DFT results

Formula  Space group  System  Theory  Result  observed
Bi3SbS4Te2  Pm  -  rVV10  average volume per atom 29.4 Å3/atom  -
Nb6Ga2C  P4/mmm  -  MACE-MPA-0 (machine-learned potential)  ΔE_f -0.29 eV per atom  -
Ge2SnTe4  C2/m  -  rev-vdW-DF2  ΔE_f -0.12 eV per atom  -
Ga2Te5  I4/m  +1.2% biaxial strain parallel to (001)  r2SCAN meta-GGA  lattice parameter a 8.240 angstrom; c lattice constant 6.896 angstrom; mass density 5.514 g/cm3; nearest-neighbor distance averaged over all atoms 2.709 angstrom; minimum first-shell distance around Ga 2.653 angstrom; maximum first-shell Ga–neighbour separation r_max 2.653 angstrom  unstrained Ga2Te5 (I4/m): a = 7.913, c = 6.848 Å (X-ray diffraction); unstrained Ga2Te5 (tetragonal, I4/m): density 5.85 g/cm³ (single crystal, directly measured density)